First-principles data

At the PBEsol level, trigonal La5YO9 (P31m, #157) shows a K_0 of 127 GPa.
According to PBEsol, rhombohedral YCd2NbO6 (R3, #146) has a θ_D^el of 426.4 K.
According to r2SCAN, Nb2Co3Ni3 (C222) has a crystal density of 9.186 g/cm3, a mean nearest-neighbour distance of 2.573 angstrom, a lattice parameter a of 5.169 angstrom, a lattice parameter b of 7.290 angstrom, a lattice constant c of 5.169 angstrom and a mean Co–neighbor distance (12 nearest neighbors) of 2.581 angstrom.
At the PBEsol level, inverse Heusler Mn2FeAl (F-43m, #216) (remark: doubtful; without LO-TO splitting) shows a highest phonon wavenumber at q = 0 (without LO–TO splitting) of 383 1/cm.
In experiments on Ni3In (P63/mmc), the band gap is 0 eV (a metal, no gap). At the HSE06 level, Ni3In (Pm-3m) shows a theoretical energy gap of 0.00 eV.
According to PET-OMat-S (machine-learned potential), cubic MnRuPtAl (F-43m, #216) has a frequency of the lowest Γ-point optical mode (negative values denote imaginary frequencies) of 161.4 1/cm.
When unstrained Fe2CoSi (inverse Heusler Xa (Hg2CuTi type), F-43m) is measured, the saturation moment per atom is 1.248 μB. At the LDA level, XA-type Fe2CoSi (-0.75% (001) biaxial strain) shows a magnetic moment per atom of 1.16 μB per atom.
According to PBEsol, trigonal ordered In0.25Ga0.75P0.25Sb0.75 (P3m1, #156) (constrained to the InGa3PAs3 lattice) (remark: without LO-TO splitting) has a highest phonon wavenumber at q = 0 (without LO–TO splitting) of 370 1/cm.
At the HSE06 level, tetragonal Al2SiS (I-42d, #122) (under uniaxial strain of -1% in the [100] direction) shows a theoretical minimum vertical band gap of 2.182 eV.
At the MN12-SX level, orthorhombic Al2B4N3P3 (C222, #21) (under uniaxial strain of +1.5% in the [100] direction) shows a theoretical energy gap of 1.10 eV.
Experimentally, unstrained Nb3Ge (Pm-3n) has a band gap of 0 eV (a metal, no gap). At the PBEsol level, A15 niobium-germanium (Pm-3n, #223) (under uniaxial strain of +0.75% in the [110] direction) shows a theoretical energy gap of 0.00 eV.
According to LDA, triclinic CsSiTe3 (P-1, #2) (remark: doubtful: it relaxed to a cell whose proportions differ from the given one's by over 8%) has an orientationally averaged effective hole mass (harmonic average) of 0.456 m_e.
Measurements on unstrained GeS2 (amorphous) find an optical gap of 3.15 eV. According to r2SCAN, tetragonal germanium disulfide (I-42d, #122) (-1.2% (110) biaxial strain) has a theoretical energy gap of 2.95 eV.
According to GAM, tetragonal germanium carbide (P4_2/mnm, #136) (constrained to the SiC lattice) (remark: without LO-TO splitting) has a highest phonon wavenumber at q = 0 (without LO–TO splitting) of 975 1/cm.
At the optB86b-vdW level, cubic ordered Y3Al0.5Ga0.5N (Fm-3m, #225) shows an average DOS within approximately ±0.4 eV of the Fermi level of 0.382 states/eV per atom, a G_Hill of 69.43 GPa, a modulus of elasticity (Hill average) of 167.0 GPa, an energy relative to the composition-weighted average of Y3GaN and Y3AlN in their Pm-3m forms of 0.340 meV/atom, a Poisson's ratio (Hill) of 0.203 and a longitudinal sound speed in the polycrystalline material of 6.007 km s⁻¹.
At the PBEsol level, hexagonal CuIn (P6_3/mmc, #194) shows a ΔH_f of 0.04 eV per atom.
At the v2-sregTM level, monoclinic InBiSe (P2_1/m, #11) shows an orientationally averaged effective hole mass (harmonic average) of 0.448 m_e.
According to r2SCAN, cubic LiScRhSb (F-43m, #216) has a κ_l,avg (300 K) of 9.558 W/(m K) and an average κ_L at room temperature (isotopically pure) of 9.624 W/(m K).
According to PET-OMat-S (machine-learned potential), Sc2AlN3 (Pmmm) has a frequency of the lowest Γ-point optical mode (negative values denote imaginary frequencies) of 21.63 1/cm.
At the MACE-MPA-0 (machine-learned potential) level, cubic PbZn3S4 (P-43m, #215) shows a ΔH_f of -0.59 eV per atom.
At the r2SCAN level, hexagonal Ni3In2Ge (P6/mmm, #191) (constrained to the Ni3In2Sn lattice) (remark: without LO-TO splitting) shows a highest phonon wavenumber at q = 0 (without LO–TO splitting) of 248 1/cm.
According to LDA, orthorhombic RhPt2Zn (Cmmm, #65) (-4.5% biaxial (001) strain at constant perpendicular cell length) has an average DOS within approximately ±0.2 eV of the Fermi level of 0.681 states/eV per atom, an average Fermi velocity of 5.459 10⁵ m/s, an elastic strain energy of 126.1 meV/atom and an average of the two in-plane principal stresses (tension taken as positive) of -36.42 GPa.
At the HSE06 level, Zn5S2Se2Te (R3m) (-1.5% biaxial strain in the (10-10) plane) shows an atomic volume of 22.5 Å3/atom.
According to r2SCAN, InGa2BN4 (R3m) has an atomic volume of 11.0 Å3/atom.
At the r2SCAN level, ZrTiTa4Mo6 (C2/m) (at 7.5 GPa) shows a lattice parameter a of 9.004 angstrom, a lattice parameter b of 6.367 angstrom, a lattice constant c of 7.152 angstrom, a crystal density of 12.28 g/cm3, a mean nearest-neighbour distance of 2.746 angstrom and a smallest first-neighbour distance of tantalum of 2.740 angstrom.
At the PET-OMat-S (machine-learned potential) level, orthorhombic LuAlTa2O8 (Imm2, #44) shows a G_Hill of 90.50 GPa, a modulus of elasticity (Hill average) of 235.5 GPa, a Poisson's ratio (Hill) of 0.301, a longitudinal sound speed in the polycrystalline material of 6.251 km s⁻¹, an isotropic aggregate V_S of 3.334 km s⁻¹ and a θ_D^el of 487.6 K.
At the HSE06 level, tetragonal Ca4AsSeSCl (I-4m2, #119) (uniaxial ε_[100] = +1%, ε_⊥ = 0) shows a theoretical energy gap of 2.27 eV.
According to r2SCAN, rhombohedral Hg7S6Se (R3m, #160) has a crystal density of 7.492 g/cm3, a mean nearest-neighbour distance of 2.572 angstrom, a lattice parameter a of 4.216 angstrom, a lattice constant c of 72.38 angstrom and a mean distance between the mercury site and the 4 closest atoms of 2.583 angstrom.
In experiments on unstrained Ba (Im-3m), the volume is 62.50 Å³/atom (5 K, diffraction). According to HSEsol, body-centered cubic barium (-3% (001) biaxial strain) has an atomic volume of 61.6 Å3/atom.
In the lab, Ga (Cmce) shows a highest zone-centre phonon of 246 cm⁻¹ (Raman scattering). At the HSE06 level, orthorhombic gallium (Cmcm, #63) (remark: without LO-TO splitting) shows a highest phonon wavenumber at q = 0 (without LO–TO splitting) of 195 1/cm.
At the HSE06 level, trigonal MoMn2O6 (P-31m, #162) shows a ΔH_f of -1.72 eV per atom.
According to PET-MAD-S 1.6 (machine-learned potential), WTiRu6 (P-6m2) has a G_Hill of 81.00 GPa, a modulus of elasticity (Hill average) of 218.7 GPa, an elastic stiffness constant C11 of 336.1 GPa, an elastic stiffness constant C12 of 212.1 GPa, an elastic stiffness constant C13 of 160.5 GPa and an elastic stiffness constant C33 of 452.1 GPa.